DFT results

## Au₂PSe in R3̄m
DFT-HSE06 results
average volume per atom: 19 Å^3/atom

## SrAuNi4 in P-6m2
PET-OMat-S (machine-learned potential) results
average volume per atom: 16 Å^3/atom

## PbCd2SnSe4 in Pmm2
DFT-r2SCAN results
average volume per atom: 26 Å^3/atom

## BaLuP₂O₈ in P3̄m1, ε_biax = +1% in the (0001) plane
DFT-HSE06 results
average volume per atom: 16 Å^3/atom

## Ti₂WS₂Se₄ in P3m1
rev-vdW-DF2 results
average volume per atom: 21 Å^3/atom

## Y₂NiGa in P4/mmm
DFT-r2SCAN results
average volume per atom: 21 Å^3/atom

## Li2BeSiTe4 in P1, +3% biaxial strain in the (001) plane
DFT-PBEsol results
average volume per atom: 29 Å^3/atom

## rock salt GaAs
HSEsol+SOC results
average volume per atom: 18 Å^3/atom
measured: GaAs (F-43m): volume 22.59 Å³/atom (diffraction)